Computed values

With PET-OMat-S (machine-learned potential), we obtain for Co6Ir3MoNb2 (space group Pmmm, orthorhombic) (under biaxial strain of +2.4% in the (001) plane) an energy relative to the unstrained cell of 16.45 meV/atom and a mean in-plane stress, positive in tension of 8.163 GPa.
Calculations on IrTa9 (space group C2/m, monoclinic) with PET-OMat-S (machine-learned potential) (remark: without LO-TO splitting) yield a highest zone-center phonon frequency of 174 cm⁻¹.
Calculations on C2H6Hg (space group P21/c) (at 2 GPa) with rVV10 yield a volume of 9.4 Å³ per atom.
With DFT (LDA), we obtain for C10H8FNO2S (space group P-1, triclinic) (remark: doubtful) a mean electron effective mass of 4.71 electron masses.
Calculations on AlCu7 (space group I4/mmm, tetragonal) with DFT-HSE06 yield a volume of 12.2 Å³ per atom.
Calculations on HfVSb (space group I4/mmm) with MS0 yield a volume of 18.8 Å³ per atom.
Calculations on TiCo2NiO6 (space group R3, rhombohedral) with DFT-r2SCAN yield a formation energy of -1.82 eV per atom.
With DFT-PBEsol, we obtain for CoZnNaH6 (space group P312, trigonal) a calculated smallest direct gap of 1.532 eV.
Experiment gives unstrained C22H18N4O6S2 (P21/c) a volume of 9.99 Å³/atom (123 K, diffraction). With rVV10, we obtain for C22H18N4O6S2 (space group P2_1/c, monoclinic) (+1.5% [100] uniaxial strain) a volume of 9.9 Å³ per atom.
As measured, Cs3AlF6 (Fm-3m) has a volume of 20.26 Å³/atom (diffraction). With vdW-DF-cx, we obtain for caesium hexafluoroaluminate (space group I4/mmm, tetragonal) a volume of 19.7 Å³ per atom.
Calculations on PtCo4Ti5 (space group P4/mmm, tetragonal) with PET-OMat-S (machine-learned potential) yield a volume of 13.7 Å³ per atom.
Calculations on Al2CuCoIr2 (space group P4mm, tetragonal) with PET-OMat-S (machine-learned potential) yield a formation energy of -0.47 eV per atom.
With PET-MAD-S 1.6 (machine-learned potential), we obtain for Sc5Sb4S (space group Immm, orthorhombic) a volume of 24.0 Å³ per atom.
With BEEF-vdW, we obtain for HgPbS2 (space group P4/mmm, tetragonal) a lowest optical phonon at the zone centre (negative if imaginary) of 19.84 cm⁻¹.
Calculations on AlGaCo4Ti2 (space group I-4m2, tetragonal) with DFT-r2SCAN (remark: doubtful) yield a net magnetic moment of 0.25 μB per atom.
Calculations on SnTi2HfS8 (space group P3m1, trigonal) with SCAN+rVV10 yield a hole mass (harmonic mean over directions) of 0.274 m_e.